Calculated properties

We ran r2SCAN+U on FeNaO2 (space group Fd-3m) and found that its largest atom-resolved magnetic moment is 3.61 Bohr magnetons, its magnetization is 0.00 T and its energy gain of the FM state over the most stable alternative spin configuration is -429.4 meV per magnetic atom. Measurements on FeNaO2 (R-3m) find a saturation moment per atom of 1.25 μB (in a saturating field, pulsed-field magnetization to 25 T). Measurements on FeNaO2 (β, Pna21) find an ordered moment of 4.2 μB (for Fe, 290 K).
We ran r2SCAN+U on WMnCa2O6 (space group R3) and found that its largest atom-resolved magnetic moment is 4.13 Bohr magnetons, its magnetization is 0.00 T and its energy gain of the FM state over the most stable alternative spin configuration is -6 meV per magnetic atom. When WMnCa2O6 (P21/c) is measured, the ordered moment is 4.91 μB (for Mn, 1.9 K, neutron powder diffraction).
When RuFe2Ba3O9 (space group R3m) is calculated with DFT-r2SCAN, the largest atom-resolved magnetic moment is 3.71 Bohr magnetons, the magnetization is 0.00 T and the energy gain of the FM state over the most stable alternative spin configuration is -70 meV per magnetic atom.
When Ir4Ce2Si3P (space group P4mm) is calculated with DFT-PBE, the largest atom-resolved magnetic moment is 0.42 Bohr magnetons, the magnetization is 0.06 T, the magnitude of the spin polarization at the Fermi level is 32 % and the energy gain of the FM state over the most stable alternative spin configuration is 2 meV per magnetic atom.
When Eu3CaSe4 (space group Cmmm) is calculated with r2SCAN+rVV10, the largest atom-resolved magnetic moment is 6.85 Bohr magnetons, the magnetization is 1.11 T, the magnitude of the spin polarization at the Fermi level is 97 % and the energy gain of the FM state over the most stable alternative spin configuration is 12 meV per magnetic atom.
When Mn2KAs2 (space group I4/mmm) is calculated with DFT-r2SCAN, the largest atom-resolved magnetic moment is 3.78 Bohr magnetons, the magnetization is 0.00 T, the magnitude of the spin polarization at the Fermi level is 0.0 % and the energy gain of the FM state over the most stable alternative spin configuration is -242 meV per magnetic atom.
We ran r2SCAN+rVV10 on Ni2Y2I (space group P6_3/mmc) (remark: the magnetic order is undecided) and found that its largest atom-resolved magnetic moment is 0.11 Bohr magnetons, its magnetization is 0.02 T, its magnitude of the spin polarization at the Fermi level is 28 % and its energy gain of the FM state over the most stable alternative spin configuration is 0.0 meV per magnetic atom.
We ran r2SCAN+U on V2ZrMnO8 (space group I-4m2) and found that its largest atom-resolved magnetic moment is 4.27 Bohr magnetons, its magnetization is 0.00 T and its energy gain of the FM state over the most stable alternative spin configuration is -2 meV per magnetic atom.
We ran r2SCAN+U on NiZnK2F6 (space group P4/mmm) and found that its largest atom-resolved magnetic moment is 1.74 Bohr magnetons, its magnetization is 0.00 T and its energy gain of the FM state over the most stable alternative spin configuration is -27 meV per magnetic atom.
We ran r2SCAN+U on V2KF6 (space group P4/mmm) and found that its largest atom-resolved magnetic moment is 1.86 Bohr magnetons, its magnetization is 0.00 T and its energy gain of the FM state over the most stable alternative spin configuration is -12 meV per magnetic atom.
When CuNa3F5 (space group C2/c) is calculated with DFT-r2SCAN (remark: the magnetic order is undecided), the largest atom-resolved magnetic moment is 0.74 Bohr magnetons, the magnetization is 0.10 T and the energy gain of the FM state over the most stable alternative spin configuration is 0.0 meV per magnetic atom.
We ran DFT-r2SCAN on PtCeGe (space group Amm2) (remark: the magnetic order is undecided) and found that its largest atom-resolved magnetic moment is 0.92 Bohr magnetons, its magnetization is 0.06 T, its magnitude of the spin polarization at the Fermi level is 12 % and its energy gain of the FM state over the most stable alternative spin configuration is -36 meV per magnetic atom.
We ran DFT-r2SCAN on Eu3Sn (space group Pm-3m) and found that its largest atom-resolved magnetic moment is 7.10 Bohr magnetons, its magnetization is 1.99 T, its magnitude of the spin polarization at the Fermi level is 51 % and its energy gain of the FM state over the most stable alternative spin configuration is 30 meV per magnetic atom.
We ran DFT-r2SCAN on BiMn2Sb (space group P-6m2) and found that its largest atom-resolved magnetic moment is 4.02 Bohr magnetons, its magnetization is 0.98 T, its magnitude of the spin polarization at the Fermi level is 9 % and its energy gain of the FM state over the most stable alternative spin configuration is 94 meV per magnetic atom.
When MnNH3S (space group P2_1/m) is calculated with r2SCAN+rVV10, the largest atom-resolved magnetic moment is 3.88 Bohr magnetons, the magnetization is 0.00 T and the energy gain of the FM state over the most stable alternative spin configuration is -220.5 meV per magnetic atom.
We ran DFT-r2SCAN on 12R-CrNaCs2F6 and found that its largest atom-resolved magnetic moment is 2.41 Bohr magnetons, its magnetization is 0.21 T and its energy gain of the FM state over the most stable alternative spin configuration is 0.0 meV per magnetic atom.
We ran DFT-HSE06 on RbTiF4 (space group P4/mmm) and found that its largest atom-resolved magnetic moment is 0.70 Bohr magnetons, its magnetization is 0.00 T and its energy gain of the FM state over the most stable alternative spin configuration is -23 meV per magnetic atom.
When Mn5Na2I12 (space group P2/m) is calculated with r2SCAN+U (remark: the magnetic order is undecided), the largest atom-resolved magnetic moment is 4.66 Bohr magnetons, the magnetization is 0.00 T and the energy gain of the FM state over the most stable alternative spin configuration is 0.0 meV per magnetic atom.
When Mn5Co2Ga (space group Pmn21) is calculated with DFT-r2SCAN, the largest atom-resolved magnetic moment is 3.61 Bohr magnetons, the magnetization is 0.00 T, the magnitude of the spin polarization at the Fermi level is 0.0 % and the energy gain of the FM state over the most stable alternative spin configuration is -71.7 meV per magnetic atom.
When Mn2KP2 (space group I4/mmm) is calculated with DFT-r2SCAN, the largest atom-resolved magnetic moment is 3.45 Bohr magnetons, the magnetization is 0.00 T and the magnitude of the spin polarization at the Fermi level is 0.0 %.
When KYbC2O6 (space group R-3) is calculated with DFT-r2SCAN (remark: the magnetic order is undecided), the largest atom-resolved magnetic moment is 0.93 Bohr magnetons, the magnetization is 0.08 T and the energy gain of the FM state over the most stable alternative spin configuration is 0.0 meV per magnetic atom.
We ran r2SCAN+U on Ni3SrO6 (space group C2/m) and found that its largest atom-resolved magnetic moment is 1.66 Bohr magnetons, its magnetization is 0.00 T and its energy gain of the FM state over the most stable alternative spin configuration is -4.9 meV per magnetic atom.
When CrScK2O4 (space group R-3m) is calculated with r2SCAN+U (remark: the magnetic order is undecided), the largest atom-resolved magnetic moment is 2.55 Bohr magnetons, the magnetization is 0.34 T and the energy gain of the FM state over the most stable alternative spin configuration is 0.0 meV per magnetic atom.
We ran r2SCAN+rVV10 on Bi2PbEu (space group P4/mmm) and found that its largest atom-resolved magnetic moment is 6.88 Bohr magnetons, its magnetization is 0.00 T, its magnitude of the spin polarization at the Fermi level is 0.0 % and its energy gain of the FM state over the most stable alternative spin configuration is -21 meV per magnetic atom.